tetragonal CoPt2Sn [P4/mmm] | DFT-PBEsol (remark: not the ground state) | net spin moment 0.26 μB/atom
cubic MgZrIrIn [F-43m], -1.5% uniaxial deformation along [110] | PET-OMat-S (machine-learned potential) | strain energy per atom 1.663 meV atom⁻¹ | uniaxial stress (+ tensile, − compressive) -1.967 GPa
AgLi4NBr2 [R-3m] | PBE0-1/3 | bulk modulus B0 41 GPa
TiAl [Fd-3m] | DFT (LDA) | electronic DOS in a window of about ±0.2 eV centered on the Fermi energy 1.608 states/eV per atom | Fermi-surface average of vF 2.124 10⁵ m/s | spin polarization around the Fermi energy 5.17 % | maximum site-projected spin moment 0.387 Bohr magnetons
trigonal Pd2AuIn3 [P-3m1] | SevenNet-0 (machine-learned potential) | wavenumber of the lowest-lying optical phonon at the Brillouin zone centre (negative if imaginary) 32.75 1/cm
orthorhombic CsCuSe [Cmcm] | DFT-PBEsol | cell volume per atom 35.3 Å3/atom
monoclinic CaLaLiS3 [C2/m] | WC (remark: doubtful: it includes the strain energy of another functional's geometry) | enthalpy of formation -2.02 eV per atom
monoclinic BeCd3Te3S [Cm] | vdW-DF3-opt2 | harmonic mean of the directional hole effective masses 0.215 m_0
AuAgF6 [R-3] | DFT-PBEsol (remark: doubtful: two programs disagree under PBEsol) | cell volume per atom 16.8 Å3/atom
tetragonal Sr2PtSe [P4/mmm] | DFT-HSE06 | theoretical electronic band gap 1.77 eV
tetragonal TiCu4Al3 [I4/mmm] | DFT-HSE06 (remark: doubtful: it relaxed to a cell whose proportions differ from the given one's by over 8%) | cell volume per atom 13.5 Å3/atom
rhombohedral CoI3 [R-3], under 1.5 GPa pressure | r2SCAN+rVV10 | cell volume per atom 29.1 Å3/atom
monoclinic Sc3Bi2S [C2/m] | DFT-r2SCAN | cell volume per atom 23.9 Å3/atom
Mo2Ru3Ir2Rh [Amm2] | PET-OMat-S (machine-learned potential) | GH 161.8 GPa | VRH Young's modulus 408.7 GPa | polycrystalline Poisson's ratio ν (Hill average) 0.263 | longitudinal acoustic velocity (polycrystalline average) 5.945 km s⁻¹ | aggregate shear-wave velocity VS 3.373 km s⁻¹ | elastic Debye temperature θD 459.6 K
cubic MnIrCoGe [F-43m], under 9 GPa pressure | DFT-HSE06 | electronic DOS in a window of about ±0.2 eV centered on the Fermi energy 0.213 states/eV per atom | spin polarization around the Fermi energy 55.65 % | maximum site-projected spin moment 3.786 Bohr magnetons
PtMn [P4/mmm], +1.6% uniaxial strain along [001] | DFT-PBEsol | theoretical electronic band gap 0.00 eV [experiment: unstrained PtMn (P4/mmm): band gap 0 eV (metallic, no gap)]